DFT results

Ru2NiAl3 (Cmmm) by DFT (LDA) -> density of states within about 0.2 eV of the Fermi level 0.262 states/eV per atom
VReS3Se (P3m1) by DFT (r2SCAN) (remark: doubtful: a missing or small moment may come from starting with too little spin, or none) -> density of states within about 0.2 eV of the Fermi level 0.876 states/eV per atom
BaFe2PAs (I4mm) by MS-PBEl -> density of states within about 0.2 eV of the Fermi level 0.580 states/eV per atom
Be2C3 (Pnnm), +1.2% [010] uniaxial strain by PET-OMAD-S (machine-learned potential) -> energy relative to the unstrained cell 0.842 meV/atom, uniaxial stress, positive in tension 2.803 GPa
Sr2IrGe (R3m) by LAK -> density of states within about 0.2 eV of the Fermi level 0.778 states/eV per atom, mean Fermi velocity 4.186 10⁵ m/s
Cs3Sc2AlSb3H3 (R3) by HISS+SOC -> volume 32.0 Å³ per atom
LiZrSe2 (P-3m1), under uniaxial strain of +1.5% in the [0001] direction, other dimensions fixed by hybrid DFT (HSE06) -> density of states within about 0.2 eV of the Fermi level 0.354 states/eV per atom, mean Fermi velocity 5.912 10⁵ m/s, energy relative to the unstrained cell 1.296 meV/atom, uniaxial stress, positive in tension 1.350 GPa
InCl2Br (C2/m), strained +4.5% in shear between [010] and [001] by HSE06+BSE -> binding energy of the lowest direct exciton 1.289 eV, energy of the lowest bright exciton 3.453 eV, refractive index at 589 nm with excitons 2.014
rock-salt YSb (Fm-3m) by AM05 -> volume 28.7 Å³ per atom [experiment: volume = 29.28 Å³/atom (diffraction)]
HfTi2WN4 (Pmm2) by DFT (PBEsol) (remark: without LO-TO splitting) -> top optical phonon 716 cm⁻¹
In4BiP3 (P-43m) by PET-OMAD-S (machine-learned potential) -> volume 28.1 Å³ per atom
PbZn3S2Se2 (Pm) by DFT (PBEsol) -> lowest optical phonon at the zone centre (negative if imaginary) 31.67 cm⁻¹, mean electronic relative permittivity 7.721, long-wavelength refractive index (mean over directions) 2.779
In2ScAlO6 (R-3) by DFT (PBEsol) -> bulk modulus 156 GPa
Ba3InO (Pm-3m), +3% biaxial strain in the (001) plane, other dimensions held by DFT (r2SCAN) -> density of states within about 0.2 eV of the Fermi level 0.974 states/eV per atom, Drude plasma energy (mean over directions) 2.920 eV, Drude plasma energy (in the basal plane) 2.914 eV, Drude plasma energy (along c) 2.930 eV, resistivity times mean free path, ρλ (mean over directions) 18.63 10⁻¹⁶ Ω m², resistivity times mean free path, ρλ (in the basal plane) 19.01 10⁻¹⁶ Ω m²
Cs2SiH6 (Fm-3m) by DFT (r2SCAN) -> energy of formation -0.29 eV per atom
In3Al3NP5 (P3m1), +1.5% uniaxial strain along [1-100] by r2SCANh -> volume 21.3 Å³ per atom
M-YTaO4 (C2/c) by hybrid DFT (HSE06) -> computed band gap 5.74 eV [experiment: band gap = 5.0 eV (transmittance)]
ScCuOS (P4/nmm), at 5 GPa by DFT (PBEsol) -> static permittivity 26.5
Mg5ZrPd3Zn3 (Imm2) by DFT (r2SCAN) -> bulk modulus 83 GPa
Cd2MnSe3 (P6_3mc) by DFT (LDA) (remark: not the ground state; doubtful: it includes the strain energy of another functional's geometry) -> energy of formation -0.30 eV per atom
ScRuCo2C (P4/mmm), +2% biaxial strain parallel to (001), zero out-of-plane strain by DFT (r2SCAN) -> net moment 0.36 μB per atom
Sr2Sc2O5 (P4/mmm), in the unit cell of Ba2Sc2O5 by BLYP -> computed smallest direct gap 2.072 eV
Cr4Ru (I4/m), (001) biaxial strain, ε = -1% by hybrid DFT (HSE06) -> lowest optical phonon at the zone centre (negative if imaginary) 178.1 cm⁻¹
Mn6GaSn2Si3 (Cmmm) by MACE-MPA-0 (machine-learned potential) -> elastic Debye temperature 302.2 K